Computed values

half-Heusler TiNiGe [F-43m] by r²SCAN -> formation energy from the elements -0.76 eV atom⁻¹
Al2TaNbO8 [Cm], +3.6% biaxial strain in the (001) plane by GGA-PBEsol -> longest Ta bond length in the first coordination shell 2.210 Å, lattice strain perpendicular to the (001) planes -1.882 %
Ag2CuSn [P2_1/m], (001) plane strained biaxially by +2.4% by PET-OMat-S (machine-learned potential) -> energy relative to the unstrained structure 3.127 meV atom⁻¹, average in-plane normal stress (+ tensile, − compressive) 1.176 GPa
In2PN [P-4m2] by MACE-MPA-0+D3(BJ) (machine-learned potential) -> cell volume per atom 19.9 A^3/atom
TiVO3 [R3c] by GGA-PBEsol -> density 4.960 g/cm³, average nearest-neighbour interatomic distance 1.969 Å, unit cell dimension a 4.927 Å, c-axis length 14.03 Å, mean bond length between the Ti site and its 6 nearest neighbours 2.014 Å
shcherbinaite (vanadium(V) oxide), (100) plane strained biaxially by +1%, remaining dimensions unchanged by PBE0 -> computed direct band gap 4.446 eV; vs measured: unstrained V2O5 (Pmmn): smallest direct gap = 2.3 eV (powder, diffuse reflectance)
NbWSe2Te2 [P3m1], (0001) plane strained biaxially by -2% by LDA -> near-Fermi-level density of states (DOS, window half-width ≈ 0.2 eV) 0.718 states/eV per atom, energy relative to the unstrained structure 11.23 meV atom⁻¹, average in-plane normal stress (+ tensile, − compressive) -3.741 GPa
AlPt [R-3m] by r²SCAN -> computed E_gap 0.00 eV; vs measured: AlPt (P213): band gap = 0 eV (a metal, no gap)
RbAu3Se2 [P-3m1], uniaxial ε_[0001] = +1.5%, ε_⊥ = 0 by GLLB-SC -> computed direct band gap 3.853 eV
ZnPbS2 [R-3m] by WC (remark: without LO-TO splitting) -> highest phonon wavenumber at q = 0 (without LO–TO splitting) 279 cm-1
Ge4SSe3 [Pm] by GGA-PBE -> hole conductivity effective mass (directional harmonic mean) 0.578 m0
Ge5Si7 [P3m1], ε_[1-100] = -1%, uniaxial by Tersoff (force field) -> energy relative to the unstrained structure 0.948 meV atom⁻¹, stress along the uniaxial loading direction (positive for tension) -1.441 GPa
HfZrCo6B [P4mm] by SevenNet-0 (machine-learned potential) (remark: doubtful: it relaxed to a cell whose proportions differ from the given one's by over 8%) -> bulk modulus B_0 184 GPa
Rb2V2Al2O7 [P1] by r²SCAN -> magnetic moment 0.31 μB per atom
AgNaCl2 [R-3m] by GGA-PBE -> computed direct band gap 2.573 eV
rhombohedral lithium niobate [R3c], under an applied pressure of 3 GPa by SevenNet-0+D3(BJ) (machine-learned potential) -> cell volume per atom 10.5 A^3/atom; vs measured: LiNbO3 (R3c) at ambient pressure: volume = 10.62 Å³/atom (300 K, diffraction)
Cu2CdO4 [I4_1/a] by SevenNet-0 (machine-learned potential) (remark: without LO-TO splitting) -> highest phonon wavenumber at q = 0 (without LO–TO splitting) 605 cm-1
Y2CuGa8 [P4/mmm], ε_[100] = -0.5%, uniaxial by GGA-PBE -> near-Fermi-level density of states (DOS, window half-width ≈ 0.4 eV) 0.387 states/eV per atom, energy relative to the unstrained structure 0.120 meV atom⁻¹, stress along the uniaxial loading direction (positive for tension) -0.406 GPa
Hf3Mo2WC3N3 [P31m] by GGA-PBEsol -> cell volume per atom 11.0 A^3/atom
CdBe2N2 [P-3m1] by GW (G₀W₀@LDA) -> computed E_gap 2.51 eV
rock-salt hafnium nitride [Fm-3m] by GGA-PBEsol (remark: without LO-TO splitting) -> highest phonon wavenumber at q = 0 (without LO–TO splitting) 511 cm-1
DyY [P-6m2] by MACE-MPA-0 (machine-learned potential) -> formation energy from the elements 0.00 eV atom⁻¹
K4CrPtF12 [R-3m], (0001) plane strained biaxially by +0.5% by GGA-PBE -> cell volume per atom 17.0 A^3/atom
SrScB4C4 [P4/m] by GGA-PBEsol -> unit cell dimension a 5.342 Å, c-axis length 3.580 Å, density 3.638 g/cm³, average nearest-neighbour interatomic distance 1.753 Å, shortest bond length from Sc to its first coordination sphere 2.665 Å, longest Sc bond length in the first coordination shell 2.720 Å